MgY2F8 (space group C2/m) by r2SCAN+D3(BJ)-ATM => static permittivity 8.2
NaLuO₂ (space group P6₃/mmc) by r2SCAN+D3(BJ)-ATM => static permittivity 13.4
ZnIn₃AsTe₄ (space group P1) by r²SCAN (remark: doubtful) => static permittivity 12.3
CuAlSTe (space group Cc) by PBEsol => static permittivity 10.9
ilmenite-type ZnSnO3 (space group R-3) by r²SCAN => static permittivity 13.8
AgZnPO₄ (silver zinc phosphate) (space group I4̄), +1.6% biaxial strain in the (001) plane, other dimensions held by r²SCAN => static permittivity 7.0
In₂Al₄P₃As₃ (space group P3m1), on the lattice of Ga2Al4P3As3 by r2SCAN+D4 => static permittivity 10.1
LiTlZrF6 (space group P312), +3% biaxial strain in the (0001) plane, other dimensions held by PBEsol => static permittivity 14.0
RbHI₂ (space group I4/mcm) by r²SCAN => static permittivity 8.6
VBiO₅ (space group C2/c), +0.75% biaxial strain in the (001) plane by PBEsol (remark: doubtful) => static permittivity 14.2
CdAs₂PbO₆ (space group R3), on the lattice of CdSb2PbO6 by PBEsol => static permittivity 10.8
RbK2H2F (space group I4/mmm), +1.5% biaxial strain in the (001) plane, other dimensions held by r²SCAN => static permittivity 7.5
Cd₂SnSiN₄ (space group I4̄), on the lattice of Zn2SnSiN4 by r²SCAN => static permittivity 9.3
BeZn3S4 (space group R3m), +2.4% uniaxial strain along [1-100] by PBEsol => static permittivity 8.8
Ba₂Sr₃CaO₆ (space group C2/m) by r2SCAN+D3(BJ) => static permittivity 41.9
Li₂O (lithium oxide) (space group Fm3̄m), +6.75% shear strain between [001] and [110] by r2SCAN+D3(BJ) => static permittivity 6.7; vs experimental value: Li2O (Fm-3m): static permittivity 8.06 (by infrared reflectivity, on a single crystal)